First-principles data

Within r2SCAN meta-GGA, ScMgNiRh intermetallic (F-43m) is found to have a plasma frequency of 3.79 eV, a rms Fermi velocity of 4.75 ×10⁵ m/s and a resistivity times mean free path of 18.1 ×10⁻¹⁶ Ω m².
Within r2SCAN with spin–orbit coupling, Cu3TaS4 (Pmn21) is found to have a r2SCAN gap with the coupling of 1.05 eV. Measurements on Cu3TaS4 (P-43m) find a band gap of 2.75 eV (powder, optical measurement).
the lead hafnium oxide PbHf<sub>3</sub>O<sub>8</sub> (P2) was studied in r2SCAN meta-GGA, where its electron mass (along b) equals 0.95 m_e, its electron mass (at 10° from the normal to the bc plane) equals 1.2 m_e and its electron mass (at 10° from c) equals 3.0 m_e.
Within r2SCAN meta-GGA, LaRh2IrAl4 (R-3m) is found to have a calculated band gap of 0.00 eV.